We ran r2SCAN on a dilute Bi impurity in B2 MnNi (remark: it replaces Mn) and found that its enthalpy of solution at saturation is 1.82 eV and its volume change of the host lattice is 10.8 Å³ per solute atom. We ran HSE06 on C<sub>O</sub> in Li<sub>3</sub>SbO<sub>4</sub> (P2/c) (Wyckoff position 4g (0.28, 0.4, 0.51)) (remark: further charges may be stable) and found that its (-1/-2) double acceptor level above the valence band is 4.15 eV and its (-1/-2) double acceptor level below the conduction band is 1.00 eV. We ran HSE06 on the (11-20) surface of gamma-MnS (P63mc) (ending in MnS over MnS, from the bulk band edges) and found that its valence band maximum below the vacuum level is 6.91 eV. We ran r2SCAN with HSE06 band edges on H<sub>i</sub> in Ba<sub>5</sub>Pt<sub>2</sub>O<sub>9</sub> (P321) (under the most favorable growth conditions for the defect) and found that its E<sub>form</sub> (E<sub>F</sub> at midgap) is 1.14 eV. We ran r2SCAN+rVV10 on Y2Br5 (P21/m) and found that its distance between the nearest yttrium and bromine atoms is 2.83 angstrom. When B33 HfPt (010) (top layer Hf, then Pt) is calculated with r2SCAN, the scalar surface stress ½ Tr f (positive if tensile) is 1.9 N/m. When Sn<sub>In</sub> in InAsSe<sub>3</sub> (C2/m) is calculated with r2SCAN+rVV10 with HSE06 band edges, the number of unpaired electrons in the +1 charge state is 0.00, the number of unpaired electrons in the 0 charge state is 1 and the number of unpaired electrons in the -1 charge state is 0.00. We ran r2SCAN+rVV10 on Sr(ClO<sub>2</sub>)<sub>2</sub> (Ccce) and found that its exfoliation energy normalised by in-plane area is 20.1 meV/Å^2, its E<sub>exf</sub> is 50 meV per atom, its monolayer IP is 5.02 eV and its electron affinity of an isolated layer is 1.67 eV. We ran r2SCAN on the O<sub>i</sub>-Si<sub>Zr</sub> associate in monoclinic ZrO<sub>2</sub> (P2<sub>1</sub>/c) and found that its metastable (0/-1) acceptor level above the valence band is 1.99 eV and its metastable (-1/-2) double acceptor level above the valence band is 1.06 eV. We ran r2SCAN+rVV10 with HSE06 band edges on V<sub>Te</sub> in BiTeI (P2<sub>1</sub>/m) (remark: further charges may be stable) and found that its (+2/0) transition level above the valence band is 0.48 eV, its (+2/0) transition level below the conduction band is 1.25 eV, its (0/-2) transition level above the valence band is 1.25 eV and its (0/-2) transition level below the conduction band is 0.48 eV. When In<sub>Cd</sub> in HgCd<sub>2</sub>Se<sub>2</sub>S (Cmc2<sub>1</sub>) (under the most favorable growth conditions for the defect) is calculated with r2SCAN+rVV10 with HSE06 band edges, the ΔE<sub>f</sub>(q = +1) with the Fermi energy at the VBM is -0.94 eV and the ΔE<sub>f</sub>(q = 0) with the Fermi energy at the VBM is 0.25 eV. When F<sub>O</sub> in ZnZrNb<sub>2</sub>O<sub>8</sub> (P2) (lattice site 2e (0.28, 0.8, 0.81), growth environment where the defect forms most readily) is calculated with r2SCAN with HSE06 band edges, the ΔE<sub>f</sub>(q = +1) with the Fermi energy at the VBM is -3.51 eV, the ΔE<sub>f</sub>(q = 0) with the Fermi energy at the VBM is 0.65 eV and the ΔE<sub>f</sub>(q = -1) with the Fermi energy at the VBM is 4.84 eV. When AgGaTeS (221) (Cc) (top layer AgGa<sub>2</sub>Te<sub>2</sub>S, then S, from the bulk band edges) is calculated with HSE06, the EA is 4.23 eV. When the (110) surface of Ag2HgGeSe4 (I-42m) (ending in half a plane of Ag over Se) is calculated with r2SCAN+rVV10, the scalar surface stress ½ Tr f (positive if tensile) is 0.4 N/m. When Co2FeGa (Fm-3m) is measured, the saturation moment per atom is 1.292 μB. When Heusler Co<sub>2</sub>FeGa is calculated with r2SCAN, the spontaneous magnetization is 1.32 T and the spin polarization at the Fermi level is 6 %. When Sb<sub>3</sub>AsS<sub>6</sub> (010) (Pmc2<sub>1</sub>) (top layer S, then As, S, S and Sb) is calculated with r2SCAN+rVV10, the calculated energy gap at the surface is 0.84 eV. We ran HSE06 on VP<sub>2</sub>O<sub>7</sub> (10-1) (P2<sub>1</sub>) (top layer O (out of 3 O), then O, P<sub>2</sub>O, 2 O (out of 3 O) and O, from the bulk band edges) and found that its EA is 8.46 eV. When Ba<sub>2</sub>Bi<sub>2</sub>O<sub>2</sub>Se<sub>3</sub> (C2/m) is calculated with r2SCAN+rVV10, the ΔE<sub>f</sub> is -1.74 eV atom⁻¹. When As on Te's site in zinc-blende CdTe (F-43m) is calculated with HSE06 (remark: the host may rearrange around As_Te(+1); shallow levels aren't counted), the maximum stable defect charge q is 1 e. We ran r2SCAN with HSE06 band edges on Mg<sub>Cu</sub> in stannite Cu<sub>2</sub>MgSnS<sub>4</sub> (under the most favorable growth conditions for the defect) (remark: further charges may be stable) and found that its ΔE<sub>f</sub>(q = +1) with the Fermi energy at the VBM is -0.28 eV. When V<sub>Li</sub> in Li<sub>2</sub>MgBr<sub>4</sub> (Cmmm) is calculated with HSE06 (remark: further charges may be stable), the (+1/-1) transition level above the valence band is 0.65 eV and the (+1/-1) transition level below the conduction band is 5.15 eV. We ran r2SCAN with HSE06 band edges on V<sub>Ba</sub> in Ba<sub>2</sub>GeO<sub>4</sub> (P2<sub>1</sub>/c) (at (0.32, 0.66, 0.58) on a 4e lattice site) and found that its (-1/-2) double acceptor level above the valence band is 1.62 eV and its (-1/-2) double acceptor level below the conduction band is 4.21 eV. When TiSn<sub>4</sub>O<sub>10</sub> (112) (P-1) (top layer 5 O, then Ti<sub>2</sub>Sn<sub>8</sub>O<sub>10</sub>) is calculated with r2SCAN, the outward shift δz of outer O atoms with respect to mid-slab is 0.01 angstrom. We ran r2SCAN+rVV10 on the (10-10) surface of Rb2Se2 (P-62m) (ending in Rb over 2 Se, Rb and Rb2Se2, from the bulk band edges) and found that its EA is 2.58 eV. When V<sub>O</sub><sup>0</sup> in BaSrTi<sub>2</sub>O<sub>6</sub> (P4/mmm) (1d site (0.5, 0.5, 0.5), under O-rich conditions) is calculated with r2SCAN, the E<sub>f</sub> is 4.74 eV. When a neutral Zn vacancy in brannerite-type ZnV2O6 (C2/m) (Zn-rich) is calculated with r2SCAN, the variation of the total magnetic moment is 0.0 μB. We ran r2SCAN with HSE06 band edges on Al<sub>N</sub> in Li<sub>3</sub>AlN<sub>2</sub> (Ia-3) (24d site (0.22, 0, 0.25)) (remark: further charges may be stable) and found that its (+3/0) transition level above the valence band is 2.71 eV, its (+3/0) transition level below the conduction band is 1.44 eV, its (0/-1) acceptor level above the valence band is 3.44 eV and its (0/-1) acceptor level below the conduction band is 0.71 eV. We ran r2SCAN on a neutral O vacancy in PbTi2O6 (C2/m) (site 4i at 0.02 0 0.69, O-rich) and found that its E<sub>f</sub> is 1.27 eV. When interstitial Te in γ-TeO2 (P212121) is calculated with DD-RSH-CAM, the (+4/+2) transition level above the valence band is 2.22 eV, the (+4/+2) transition level below the conduction band is 2.95 eV, the (+2/0) transition level above the valence band is 3.02 eV, the (+2/0) transition level below the conduction band is 2.15 eV, the (0/-2) transition level above the valence band is 3.73 eV and the (0/-2) transition level below the conduction band is 1.44 eV. We ran r2SCAN with HSE06 band edges on V<sub>O</sub> in HgCdO<sub>2</sub> (R-3m) (μ<sub>i</sub> fixed by the host's decomposition phases) (remark: further charges may be stable) and found that its E<sub>form</sub> (E<sub>F</sub> at midgap) is 0.69 eV. We ran r2SCAN+rVV10 with HSE06 band edges on Sb<sub>Al</sub> in InAlSb<sub>2</sub> (P-4m2) and found that its PL band width W(300 K) for electron capture by the +1 state is 0.17 eV. We ran r2SCAN+rVV10 with HSE06 band edges on Li<sub>i</sub> in PtOF<sub>2</sub> (Pca2<sub>1</sub>) (μ<sub>i</sub> fixed by the host's decomposition phases) (remark: further charges may be stable) and found that its E<sub>form</sub> (E<sub>F</sub> at midgap) is 0.04 eV.